First-principles data

Mg2 N3 Ta1 in Cmc2₁; LDA; calculated VBM–CBM gap 2.96 eV
alpha-PbO2-type SnO2 in Pbcn, +0.8% biaxial strain in the (001) plane; r2SCAN; a 4.770 Å; b-axis length 5.789 Å; c 5.204 Å; crystal density 6.966 g/cm³; average nearest-neighbour interatomic distance 2.043 Å; minimum first-shell distance around O 2.043 Å [experiment: SnO2 (Pbcn): a = 4.714, b = 5.727, c = 5.214 Å (powder, X-ray diffraction, on the paper's own axes); unstrained SnO2 (tetragonal, P42/mnm): density = 7 g/cm³]
Cu1 P1 S3 in P4₂/mnm, +2.4% uniaxial strain along [001]; PET-MAD-S 1.6 (machine-learned potential); atomic volume 21.0 Å^3/atom
Pd1 Rh1 Ta2 in P4/mmm; PET-OMat-S (machine-learned potential); GH 69.08 GPa; polycrystalline Young's modulus (Hill) 186.7 GPa; C11 367.5 GPa; C12 98.47 GPa; C13 156.0 GPa; C33 326.5 GPa
S1 Te1 Ti1 in P6̄m2, at 6 GPa; rVV10; calculated VBM–CBM gap 0.00 eV
As1 O1 Y1 Zn1 in P4/nmm; AM05; calculated minimum direct band gap 1.202 eV [experiment: band gap = 1.9 eV (optical)]
Mg1 Te1 in R3̄m, -3% uniaxial strain along [11-20]; r²SCAN+D4; calculated VBM–CBM gap 2.54 eV [experiment: unstrained Mg1 Te1 (F-43m): band gap = 3.6 eV]
C2 Fe1 N2 S2 in C2/m, -1.5% uniaxial strain along [100]; r²SCAN+rVV10+SOC (remark: not the ground state; doubtful); average DOS within approximately ±0.2 eV of the Fermi level 0.377 states/eV per atom
Al1 In7 in P6̄m2; MS0; calculated VBM–CBM gap 0.00 eV
kagome FeGe, -3.6% uniaxial strain along [1-100], other dimensions held; r2SCAN (remark: without LO-TO splitting); maximum zone-center phonon frequency (no LO-TO splitting) 339 cm^-1 [experiment: unstrained FeGe (cubic B20, P213): highest zone-centre phonon = 290 cm⁻¹ (single crystal, far-infrared reflectivity)]
Al1 As2 Ga3 P2 in Amm2; r2SCAN (remark: without LO-TO splitting); maximum zone-center phonon frequency (no LO-TO splitting) 430 cm^-1
Ge1 Te1 in P3m1; M06-SX; calculated VBM–CBM gap 0.00 eV [experiment: Ge1 Te1 (R3m): optical gap = 0.8 eV (crystalline, approximate absorption edge, probably Burstein-shifted above the true gap)]
Cd1 Mg1 S1 Se1 in Pmm2; PET-MAD-S 1.6 (machine-learned potential); lattice thermal conductivity at 300 K, averaged over x, y and z 9.577 W/(m K); lattice thermal conductivity (κxx + κyy + κzz)/3 at 300 K with one isotope per element 9.976 W/(m K)
hafnon (HfSiO₄), +2% biaxial strain in the (001) plane; r2SCAN (remark: without LO-TO splitting); maximum zone-center phonon frequency (no LO-TO splitting) 1002 cm^-1 [experiment: unstrained HfSiO4 (I41/amd): highest zone-centre phonon = 1018 cm⁻¹ (Raman spectroscopy)]
Au1 Ni4 Sc1 in F4̄3m, +1.2% uniaxial strain along [111]; PBEsol; atomic volume 12.7 Å^3/atom
Ru1 Ta1 Ti2 in P4/mmm, on the lattice of ZrTi2Ru; r2SCAN; phonon-induced electrical resistivity parallel to the basal plane at 300 K 34.63 micro-ohm cm; phonon contribution to the c-axis resistivity at 300 K 62.62 micro-ohm cm; λ 0.745; conduction-electron mean free path at 300 K 3.202 nm
Bi1 In4 in P3̄m1, +1.6% uniaxial strain along [1-100]; r2SCAN; average DOS within approximately ±0.2 eV of the Fermi level 0.419 states/eV per atom; strain energy per atom 0.482 meV per atom; σ (uniaxial, tension positive) 0.348 GPa
Ge1 Ru2 Si1 Y1 in I4mm, +3% biaxial strain in the (001) plane; optB86b-vdW; strain energy per atom 24.77 meV per atom; mean in-plane stress σ∥ (positive = tensile) 7.717 GPa
Co1 Ta1 Ti1 in Ima2; rVV10; average DOS within approximately ±0.4 eV of the Fermi level 1.268 states/eV per atom; enthalpy of mixing ΔH_mix from the I4/mcm end members Ta₂Co and Ti₂Co 15.61 meV per atom
Al2 C3 Ga1 Zr6 in C2/m; r²SCAN+SOC; average DOS within approximately ±0.4 eV of the Fermi level 0.352 states/eV per atom
Co3 Ni2 Ru1 Sc6 in I4mm; r2SCAN; atomic volume 15.7 Å^3/atom
Cs4 F5 Tl1 in I4; PET-MAD-S 1.6 (machine-learned potential); atomic volume 26.0 Å^3/atom
Al1 In1 P1 Sb1 in P222₁; HSEsol; calculated minimum direct band gap 0.931 eV; harmonic average of the effective mass of holes over crystal directions 0.185 m0; GH 33.80 GPa; polycrystalline Young's modulus (Hill) 86.63 GPa; VRH Poisson's ratio 0.281; Vickers hardness HV from an empirical formula 5.104 GPa
CaMg2Pt2 in I4/mmm; HSE06 (remark: without LO-TO splitting); maximum zone-center phonon frequency (no LO-TO splitting) 320 cm^-1
Cd1 Mg3 S1 Te3 in R3m; r²SCAN+rVV10; conduction-band effective mass 0.21 m0
wolframite InTaO4 in P2/c; r2SCAN; a 4.842 Å; b-axis length 5.799 Å; c 5.168 Å; crystal density 8.235 g/cm³; average nearest-neighbour interatomic distance 1.962 Å; conventional unit cell angle β 91.32 degrees [experiment: a = 4.829, b = 5.779, c = 5.159 Å (powder XRD, on the paper's own axes)]
A15 Cr₃Si, -1% biaxial strain in the (111) plane; PBEsol (remark: without LO-TO splitting); maximum zone-center phonon frequency (no LO-TO splitting) 437 cm^-1
Au1 F2 in Cmce; BEEF-vdW (remark: doubtful: it relaxed to a cell whose proportions differ from the given one's by over 8%); average DOS within approximately ±0.2 eV of the Fermi level 0.515 states/eV per atom
Ge4 Si1 in I4/mmm; HISS; atomic volume 18.6 Å^3/atom
Cu1 Hf1 Ni4 in F4̄3m; r2SCAN; atomic volume 12.2 Å^3/atom
Cu2 Sb1 Sn1 in R3̄m; HSE06 (remark: without LO-TO splitting); maximum zone-center phonon frequency (no LO-TO splitting) 158 cm^-1
As4 C2 Si1 in Pn3̄m; LDA; heat of formation 1.93 eV atom⁻¹